Simulation summary

palladium, (111) in-plane biaxial strain of +1.5% | LDA | near-Fermi-level density of states (DOS, window half-width ≈ 0.2 eV): 2.257 states/eV per atom | Fermi velocity averaged over the Fermi surface: 2.898 10⁵ m/s | direction-averaged ωp: 7.249 eV | in-plane Drude plasma frequency: 7.048 eV | Drude ħω_p (c-axis component): 7.637 eV | direction-averaged resistivity scaling figure of merit (ρ0λ): 4.112 10⁻¹⁶ Ω m²; vs measured: unstrained Pd (Fm-3m): plasma energy = 5.46 eV (Drude fit by eye to infrared optical constants), plasma energy = 5.67 eV (from infrared Drude fit, optical), plasma energy = 6.5 eV (crystalline, Drude range up to 0.16 eV, damping 0.16 eV, optical)